Calculations on Cu3OsMg2(02-21) surface (R-3m, rhombohedral) with r2SCAN yield a work function φ of 4.19 eV.

With r2SCAN, we obtain for Ga8LuGd7O24 (Cm, monoclinic) an average volume per atom of 11.2 Å^3/atom.

Calculations on Al4Mn(121) surface (I4/m, tetragonal) with r2SCAN (remark: on (121), next to Al and Mn) yield an E_ads(dissociated N2, adjacent fragments, r2SCAN) of -1.41 eV.

With r²SCAN+rVV10, we obtain for CuAl3As2Se2 (P-4m2) a CB to CB+1 separation ΔE at the CBM k-point of 0.11 eV, a closest approach in energy of the top valence band to the next lower band around the VBM of 0.00 eV, a smallest principal effective mass of holes of 0.80 m_0, a largest principal effective mass of holes of 2.25 m_0, a magnitude of the exchange splitting of the valence band edge of 0.00 eV and a VB1–VB2 splitting at the VBM of 0.00 eV.

With r2SCAN, we obtain for Pm15SbSe8O48 (P1, triclinic) an average volume per atom of 13.0 Å^3/atom.

Calculations on ScPd7Si2 (I4/mmm) with r2SCAN yield a crystallographic density Dx of 9.10 g/cm³, a signed distance to the hull of all other phases (positive above) of 22 meV/atom, a cohesive energy of 4.98 eV per atom and an electronic DOS g(EF) of 0.27 per eV per atom.

With r2SCAN, we obtain for ZnNi13Ge8 (P3_121, trigonal) an incompressibility of 176 GPa.

Calculations on Zn3IrSr4 (Pm, monoclinic) with r2SCAN yield an average volume per atom of 29.5 Å^3/atom.

With r²SCAN+rVV10, we obtain for CdAg2SiSe2S2 (C2, monoclinic) a crystallographic density Dx of 5.12 g/cm³, a signed distance to the hull of all other phases (positive above) of 36 meV/atom and a cohesive energy of 3.48 eV per atom.

Calculations on Li4F3 (P4/mmm) with r2SCAN (remark: the magnetic order is undecided) yield a total magnetic moment per atom of 0.07 μB/atom.

With r²SCAN+rVV10, we obtain for SnHgAg2SeS3(010) surface (P1, triclinic) a specific surface energy of 0.39 J m-2.

With PBEsol, we obtain for Hf2BN (Cmcm, orthorhombic) a shear modulus of 147 GPa and a Young's modulus E of 364 GPa.

Calculations on a Te_{Si} center in open-framework Si (Si24) (Cmcm, orthorhombic) with r²SCAN, against HSE06's band edges yield a donor CTL below the CB minimum of 0.34 eV and a depth ΔE of the deepest defect level from the closer of Ec and Ev of 0.34 eV.

With r2SCAN, we obtain for InNi2Gd2 (Cmmm, orthorhombic) an average volume per atom of 20.7 Å^3/atom.

Calculations on MgGeAs2 (I-42d, tetragonal) with r2SCAN yield a total magnetic moment per atom of 0.00 μB/atom.

With r2SCAN, we obtain for La4YN5 (I4/m) an incompressibility of 134 GPa.

With G0W0@r²SCAN (with r²SCAN's spin-orbit coupling added), we obtain for SrLa2O4 (Fd-3m) a calculated smallest direct gap from G0W0 with spin-orbit coupling of 5.56 eV and a calculated minimum direct gap minus fundamental gap from G0W0 with spin-orbit coupling of 0.00 eV.

With r2SCAN, we obtain for pyrite-type SnO2(111) surface (Pa-3, cubic) a valence band maximum below the vacuum level of 8.02 eV. Experiment gives SnO2 (P42/mnm) an ionisation energy of 8.6 eV.

With r2SCAN, we obtain for the (210) surface of HfMnSi (Pnma) a specific surface energy of 1.98 J m-2.

With PBEsol, we obtain for ordered Hf0.5Ti0.5C (R-3m, rhombohedral) an average volume per atom of 11.1 Å^3/atom.

Calculations on CuPrAs2(102) surface (P4/nmm, tetragonal) with r2SCAN (remark: on (102), nearest to As and Pr) yield a r2SCAN H2* dissociation barrier of 0.61 eV, a DFT-r2SCAN reaction barrier for H2 dissociation starting from the free molecule and clean surface of 0.464 eV, an E_ads(dissociated H2, adjacent fragments, r2SCAN) of -0.12 eV and a DFT-r2SCAN transition-state energy for bond cleavage in H2 of 0.46 eV.

With r2SCAN, we obtain for ZnNiY(210) surface (Pnma, orthorhombic) a molecular CH4 adsorption energy (DFT, r2SCAN) of -0.24 eV.

With r²SCAN+rVV10, we obtain for Au4Ba3Sb4(601) surface (C2/m, monoclinic) a specific surface energy of 0.61 J m-2.

With r2SCAN, we obtain for a neutral V_{Se} center in Cu4Y4K2Se9 (C2/m, monoclinic) a change in total cell magnetization due to one vacancy of 0.00 μ_B.

Calculations on Pd4Ca3As4(114) surface (Immm, orthorhombic) with r2SCAN yield a specific surface energy of 0.82 J m-2.

With r²SCAN+rVV10, we obtain for Sc3GeTe2 (Fddd, orthorhombic) a total magnetic moment per atom of 0.00 μB/atom.

With r²SCAN+rVV10, we obtain for the (101) surface of Nb5GaSn2 (I4/mcm) a work function φ of 4.16 eV.

With r2SCAN, we obtain for HfRuGe2 (Pbam) a total magnetic moment per atom of 0.00 μB/atom.

Calculations on ringwoodite (Mg2SiO4) with HSE06 yield an average volume per atom of 9.3 Å^3/atom. Experimentally, it has a volume of 9.36 Å³/atom (diffraction).

With r2SCAN, we obtain for Ti3Mo3B4 (Amm2) a ΔEf of -0.71 eV per atom.

With RPBE, we obtain for the (131) surface of DyNiGe2 (Cmcm) (remark: on (131), next to Ni) an activation barrier Ea for dissociating gaseous H2 on the surface, calculated with the RPBE functional of 0.25 eV, a DFT-RPBE H2 dissociation barrier relative to the adsorbed molecule of 0.36 eV and a H2 dissociation TS energy (RPBE) of 0.25 eV.

Calculations on the (100) surface of BaSm2Se4 (Pnma) with r²SCAN+rVV10 (remark: 4f levels left out) yield a valence band maximum below the vacuum level of 4.78 eV.